{"compound": "Ba2CuO2F", "space_group": "R-3m", "system": "-1% biaxial strain in the (0001) plane", "method": "RS-DDH", "computed Eg^dir [eV]": 4.946}
{"compound": "trigonal CdNa2STe", "space_group": "#156", "method": "DD-r²SCANH", "computed Eg^dir [eV]": 2.832}
{"compound": "cassiterite (tin dioxide)", "system": "biaxially strained by -1% in the (110) plane", "experiment": "unstrained SnO2 (P42/mnm): band gap = 3.5 eV (approximate)", "method": "HSE06 hybrid DFT", "computed Eg^dir [eV]": 3.013}
{"compound": "delafossite CuGaO2", "space_group": "R-3m", "experiment": "CuGaO2 (Pna21): band gap = 1.47 eV (powder, diffuse reflectance absorption edge)", "method": "HISS", "computed Eg^dir [eV]": 4.646}
{"compound": "KRbNaBiF6", "space_group": "F-43m", "method": "PBEsol+D3(BJ)-ATM", "computed Eg^dir [eV]": 4.933}
{"compound": "rhombohedral AlB4P5", "space_group": "#160", "method": "HSE06 hybrid DFT", "remark": "doubtful", "computed Eg^dir [eV]": 2.032}
{"compound": "monoclinic KGeTaO5", "space_group": "#15", "method": "DSH+SOC", "computed Eg^dir [eV]": 6.610}
{"compound": "orthorhombic Cu2SiS3", "space_group": "#44", "system": "biaxially strained by -2.25% in the (010) plane", "experiment": "unstrained Cu2SiS3 (Cc): band gap = 2.56 eV (powder)", "method": "HSE06 hybrid DFT", "computed Eg^dir [eV]": 1.412, "elastic strain energy [meV/atom]": 8.773, "mean in-plane stress (negative in compression) [GPa]": -3.591}
{"compound": "monoclinic BiAuSr2O6", "space_group": "#12", "system": "ε_biax = +1.6% in the (010) plane, all other strains zero", "method": "HSE06 hybrid DFT", "computed Eg^dir [eV]": 2.950}
{"compound": "4H-germanium", "system": "uniaxial [11-20] strain of -2.4%, laterally clamped", "method": "r²SCAN0", "computed Eg^dir [eV]": 1.460}
{"compound": "hexagonal yttria", "space_group": "#164", "system": "at 8 GPa", "experiment": "Y2O3 (Ia-3) at ambient pressure: band gap = 5.6 eV (approximate)", "method": "HSE06 hybrid DFT", "computed Eg^dir [eV]": 6.395}
{"compound": "hexagonal lanthana", "space_group": "#164", "system": "biaxially strained by +2.4% in the (10-10) plane", "experiment": "La2O3 (C-form, Ia-3): optical gap = 5.6 eV (film, onset of strong absorption, UV absorption edge)", "method": "DFT (PBEsol)", "computed Eg^dir [eV]": 3.873}
{"compound": "TiSi3C4", "space_group": "R3m", "method": "r²SCANh", "computed Eg^dir [eV]": 2.375}
{"compound": "rhombohedral ordered Sc0.6Ga0.2Al0.2N", "space_group": "#160", "system": "under uniaxial strain of +1.5% in the [0001] direction", "method": "HSEsol", "computed Eg^dir [eV]": 3.572}
{"compound": "trigonal ordered TlGaS1.5Te0.5", "space_group": "#156", "method": "HISS+SOC", "computed Eg^dir [eV]": 0.893}
{"compound": "orthorhombic ordered Cd0.5Hg0.5Se0.5Te0.5", "space_group": "#25", "method": "HSE06 hybrid DFT", "computed Eg^dir [eV]": 0.517}
{"compound": "Sr3SSe2", "space_group": "P-3m1", "system": "at 0.5 GPa", "method": "M05", "computed Eg^dir [eV]": 4.892}
{"compound": "Zn2Mn2S3Te", "space_group": "Pm", "method": "HSEsol", "computed Eg^dir [eV]": 1.129, "maximum site-projected spin moment [μB]": 4.369}
{"compound": "triclinic ordered GaAlTe0.5S1.5Se", "space_group": "#1", "method": "evGW@r²SCAN", "computed Eg^dir [eV]": 3.703}
{"compound": "monoclinic Pb5MgSSe5", "space_group": "#10", "system": "biaxially strained by +4.5% in the (001) plane", "method": "HSE06 hybrid DFT", "computed Eg^dir [eV]": 0.885, "elastic strain energy [meV/atom]": 23.88, "mean in-plane stress (negative in compression) [GPa]": 2.931}
{"compound": "Cs2TlVSe4", "space_group": "I-42m", "system": "at 1 GPa", "method": "GW (G₀W₀@r²SCAN)", "computed Eg^dir [eV]": 3.142}
{"compound": "cubic AlTaO4 (aluminum tantalate)", "space_group": "#216", "method": "DFT-LDA", "computed Eg^dir [eV]": 4.894}
{"compound": "rhombohedral NiPtTi2Ge2", "space_group": "#160", "system": "under uniaxial strain of -1% in the [0001] direction", "method": "r2SCAN meta-GGA", "computed Eg^dir [eV]": 1.353}
{"compound": "rhombohedral PbGeSi6", "space_group": "#160", "method": "HSE06 hybrid DFT", "computed Eg^dir [eV]": 0.280}
{"compound": "PbO2", "space_group": "Pnnm", "method": "DFT (PBEsol)", "remark": "doubtful: the gap is so narrow that the bands may be crossed or inverted", "computed Eg^dir [eV]": 0.065}
{"compound": "orthorhombic AlSbO4 (aluminum antimonate)", "space_group": "#63", "method": "HSE06 hybrid DFT", "computed Eg^dir [eV]": 3.245}
{"compound": "hexagonal Ga2CuAgO4", "space_group": "#187", "system": "biaxially strained by -3.6% in the (0001) plane", "method": "HSE06 hybrid DFT", "computed Eg^dir [eV]": 3.135, "elastic strain energy [meV/atom]": 31.97, "mean in-plane stress (negative in compression) [GPa]": -13.25}
{"compound": "rhombohedral ordered Cs1.5KLi0.5Sb", "space_group": "#166", "method": "PBE0", "computed Eg^dir [eV]": 2.361}
{"compound": "trigonal ordered Sc0.5Al0.5N", "space_group": "#156", "system": "under uniaxial strain of -0.75% in the [11-20] direction", "method": "DD-PBE0", "computed Eg^dir [eV]": 4.473}
{"compound": "In3GaTe2SeS", "space_group": "Cm", "system": "+4.5% shear strain between [001] and [010]", "method": "r²SCAN+D3(BJ)", "computed Eg^dir [eV]": 0.868}
{"compound": "tetragonal hafnia", "system": "biaxially strained by -2.4% in the (100) plane", "experiment": "unstrained HfO2 (phase not stated): smallest direct gap = 5.9 eV", "method": "HSE06 hybrid DFT", "computed Eg^dir [eV]": 6.326, "elastic strain energy [meV/atom]": 14.12, "mean in-plane stress (negative in compression) [GPa]": -8.784}
{"compound": "hexagonal ordered RbGaSi0.5Ge0.5", "space_group": "#187", "system": "ε_biax = +3% in the (0001) plane, all other strains zero", "method": "B1WC", "computed Eg^dir [eV]": 0.495}